Computed values

Crystal	Space group	Method	Result	expt.
L12 ScAl3	Pm-3m	PBEsol, quasi-harmonic to first order	average αL (PBEsol, 300–1000 K) 14.2 ppm/°C; αL (directional mean, 300 K, PBEsol) 13.0 ppm/°C; average Grüneisen parameter at 300 K (PBEsol) 1.58	linear thermal expansion coefficient 16 10⁻⁶/K (polycrystal, 298 to 1173 K, push-rod dilatometry)
L12 hafnium trialuminide	-	PBEsol, quasi-harmonic to first order	average αL (PBEsol, 300–1000 K) 12.6 ppm/°C; αL (directional mean, 300 K, PBEsol) 11.7 ppm/°C; average Grüneisen parameter at 300 K (PBEsol) 1.67	-
ZrAs	Fm-3m	PBEsol, quasi-harmonic to first order	average αL (PBEsol, 300–1000 K) 10.8 ppm/°C; αL (directional mean, 300 K, PBEsol) 10.3 ppm/°C; average Grüneisen parameter at 300 K (PBEsol) 1.95; αV BT (300 K, PBEsol) 3.92 MPa/K	-
AlCeSi2	P-3m1	PBEsol, quasi-harmonic to first order	average αL (PBEsol, 300–1000 K) 12.1 ppm/°C; αL (directional mean, 300 K, PBEsol) 10.6 ppm/°C; average Grüneisen parameter at 300 K (PBEsol) 1.41; αV BT (300 K, PBEsol) 2.73 MPa/K	-
C2CeRu	Cmcm	PBEsol, quasi-harmonic to first order	average αL (PBEsol, 300–1000 K) 7.5 ppm/°C; αL (directional mean, 300 K, PBEsol) 6.3 ppm/°C; average Grüneisen parameter at 300 K (PBEsol) 1.34; αV BT (300 K, PBEsol) 3.35 MPa/K	-